zinc aluminum gallium selenide (ZnAlGaSe₄) in I4̄ / PBE / bulk elastic modulus: 37 GPa
Pd2TeSe3 in P21 / PET-OMat-S (machine-learned potential) / bulk elastic modulus: 73 GPa
Co3NiCu2 in C2/m / SevenNet-0 (machine-learned potential) / bulk elastic modulus: 179 GPa
FeNi2LiAl2 in Pm / MACE-MPA-0 (machine-learned potential) / bulk elastic modulus: 108 GPa
CdHg₄ZnSe₃Te₃ in Cm / Stillinger-Weber (force field) / bulk elastic modulus: 50 GPa
tin silicide (SnSi) in Imm2 / r²SCAN+rVV10 / bulk elastic modulus: 60 GPa
GaAlAsSb in P3m1 / PBE / bulk elastic modulus: 53 GPa
tantalum niobium nitride (Ta₂NbN₃) in P6̄2c / PET-MAD-S 1.6 (machine-learned potential) / bulk elastic modulus: 271 GPa
MnFe6 in C2/m / SevenNet-l3i5 (machine-learned potential) / bulk elastic modulus: 303 GPa
Cs₂Zn₂B₂As₃PO₁₆ in P1 / MACE-MPA-0 (machine-learned potential) / bulk elastic modulus: 24 GPa
Y₃LuO₃S₃ in Pm / MACE-MPA-0 (machine-learned potential) / bulk elastic modulus: 60 GPa
Ni3Bi4 in C2/m / SevenNet-l3i5 (machine-learned potential) / bulk elastic modulus: 81 GPa
tantalum niobium phosphide (TaNbP₄) in Cm / PET-OMat-S (machine-learned potential) / bulk elastic modulus: 139 GPa
Pd2Pt2Cd8MgZn3 in Fmm2 / PET-OMAD-S (machine-learned potential) / bulk elastic modulus: 103 GPa
Ba₃Sr₃PbSnO₂ in P4̄m2 / SevenNet-0+D3(BJ) (machine-learned potential) / bulk elastic modulus: 43 GPa
BiSb₃Te₆ in Pm / MACE-MPA-0+D3(BJ) (machine-learned potential) / bulk elastic modulus: 38 GPa [observed: Bi0.5Sb1.5Te3 (alloy, R-3m): bulk modulus 43.7 GPa (initial sample before powdering, 4 mass% excess Te, ultrasonic)]
3C-silicon carbide in F4̄3m / PBE / bulk elastic modulus: 212 GPa [observed: bulk modulus 210 GPa (cubic, 293 K, polycrystal average from single-crystal data)]
scandium aluminate in R3c / LDA / bulk elastic modulus: 201 GPa [observed: ScAlO3 (orthorhombic perovskite, Pnma): bulk modulus 218 GPa (298 K)]
intermetallic LuSc₃Os₈ in P3m1 / PET-OMat-S (machine-learned potential) / bulk elastic modulus: 229 GPa
PtGeO3 in Cc / MACE-MPA-0 (machine-learned potential) / bulk elastic modulus: 86 GPa
Lu4IrCuZn2 in R-3m / SevenNet-l3i5 (machine-learned potential) / bulk elastic modulus: 84 GPa
magnesium zinc cadmium oxide (MgZnCd₄O₆) in C2 / SevenNet-0+D3(BJ) (machine-learned potential) / bulk elastic modulus: 107 GPa
lithium orthosilicate in Cmcm / rigid-ion Morse (force field) / bulk elastic modulus: 120 GPa
vanadium cobalt silicide (VCoSi) in F4̄3m / MACE-MPA-0 (machine-learned potential) / bulk elastic modulus: 193 GPa
hafnium zirconium carbide (HfZr₃C₄) in Pm3̄m / SevenNet-l3i5 (machine-learned potential) / bulk elastic modulus: 229 GPa
BiSbTe₃ in R3m / PET-OMat-S+D3(BJ) (machine-learned potential) / bulk elastic modulus: 35 GPa
rock-salt ScN in Fm-3m / r²SCAN+D3(BJ) / bulk elastic modulus: 218 GPa [observed: bulk modulus 221 GPa (powder, synchrotron XRD in a diamond anvil cell to 53.9 GPa)]
LaScSi2O7 in C2 / PBE / bulk elastic modulus: 132 GPa
Ga2Al3PAs4 in I-4m2 / PET-MAD-S 1.6 (machine-learned potential) / bulk elastic modulus: 68 GPa
zinc-blende HfC in F-43m / PBEsol / bulk elastic modulus: 167 GPa [observed: HfC (Fm-3m): bulk modulus 241 GPa (298 K)]
PbSbAsO₆ in P312 / r2SCAN / bulk elastic modulus: 119 GPa
intermetallic MgZn₃Cd₆In₆ in P1 / PET-OMat-S (machine-learned potential) / bulk elastic modulus: 39 GPa